DFT results

| Crystal | Space group | Theory | Volume [Å³/atom] | measured |
|---|---|---|---|---|
| Ge1 O4 Zr1 | Cm | LAK | 13.2 | Ge1 O4 Zr1 (I41/a): volume 10.41 Å³/atom (diffraction) |
| K2PbTa2O7 | I4/mmm | r²SCAN | 14.5 | - |